Calculated properties

Measurements on unstrained NaBr (Fm-3m) find a shear modulus of 11.6 GPa, a C11 of 39.7 GPa (300 K) and a C12 of 9.9 GPa. Measurements on unstrained NaBr (cubic, Fm-3m) find a Young's modulus of 28 GPa (polycrystal, 293 K). With r2SCAN meta-GGA, we obtain for cubic NaBr (sodium bromide) (Fm$\bar{3}$m, no. 225) (in the AgBr lattice) a hole mass (harmonic mean over directions) of 0.967 m_e, a shear modulus (Hill average) of 16.88 GPa, a Young's modulus (Hill average) of 43.19 GPa, an elastic constant C11 of 71.79 GPa and an elastic constant C12 of 13.03 GPa.

With DFT (PBE), we obtain for cubic K$_3$NaLi$_4$S$_4$ (P$\bar{4}$3m, no. 215) (remark: doubtful) a hole mass (harmonic mean over directions) of 1.696 m_e.

With DFT-LDA, we obtain for monoclinic Sn$_2$HfGeSi$_2$N$_8$ (Pm, no. 6) (biaxially strained by +1.6% in the (001) plane, cell otherwise fixed) (remark: doubtful) a hole mass (harmonic mean over directions) of 1.425 m_e.

Calculations on monoclinic Ga$_3$Al$_3$As$_2$Sb$_4$ (Cm, no. 8) with DFT (PBE) yield a hole mass (harmonic mean over directions) of 0.131 m_e.

With RPBE, we obtain for monoclinic Sn$_2$GeSiO$_8$ (C2, no. 5) (remark: doubtful) a hole mass (harmonic mean over directions) of 4.243 m_e.

With DFT-LDA, we obtain for monoclinic ScInN$_2$ (Pm, no. 6) a hole mass (harmonic mean over directions) of 0.569 m_e.

With PBE+D4, we obtain for monoclinic CuPO$_2$H$_2$ (C2/m, no. 12) a hole mass (harmonic mean over directions) of 3.826 m_e.

With r2SCAN meta-GGA, we obtain for cubic Sr$_2$PbZrO$_6$ (Fm$\bar{3}$m, no. 225) (at 7.5 GPa) a hole mass (harmonic mean over directions) of 0.660 m_e.